| crystal | method | remark | maximum zone-center phonon frequency (no LO-TO splitting) [cm-1] | experimental value |
|---|---|---|---|---|
| wakefieldite (VYO4) | vdW-DF2 | without LO-TO splitting | 850 | highest zone-centre phonon 891.1 cm⁻¹ (Raman) |